First-principles data

B₂MgO₄ [C2, #5] by r²SCAN => volume 9.6 Å³/atom
AgO₃Ta [F-43m, #216] by r²SCAN => volume 14.1 Å³/atom; vs experiment: AgO3Ta (R3c): volume 12.10 Å³/atom (diffraction)
KNi2As2 [I4/mmm] by r²SCAN => volume 20.1 Å³/atom
Ba₂NiO₆Tc [R-3m, #166] by r2SCAN+U => volume 13.5 Å³/atom
CrPtSb [P2₁3, #198], treated as non-magnetic by r²SCAN => volume 18.6 Å³/atom
F₂₈Sm₂Sr₃Zr₄ [Cm, #8] by PBE0 => volume 20.5 Å³/atom
CuGdSi [P6₃/mmc, #194] by PBE => volume 19.2 Å³/atom
Cr2N [Pnnm] by PBE => volume 9.7 Å³/atom; vs experiment: Cr2N (P-31m): volume 9.97 Å³/atom (diffraction)
IrReV [Pnma, #62] by r²SCAN => volume 14.1 Å³/atom
Gd₂Si₂Zn [P4/mbm, #127] by r²SCAN => volume 20.8 Å³/atom
Ni6Fe3Si3O16 [C2] by r²SCAN => volume 9.6 Å³/atom
BClO₃Sn₂ [P321, #150] by PBE => volume 19.1 Å³/atom
CdMg₂Zr [R-3, #148] by r2SCAN+rVV10 => volume 21.5 Å³/atom
Fe₂PV [I4/mmm, #139] by r²SCAN => volume 10.9 Å³/atom
LiScSi [F-43m, #216] by r²SCAN => volume 20.6 Å³/atom
ThCr2Si2-type Co₂PuSi₂ by r²SCAN => volume 14.7 Å³/atom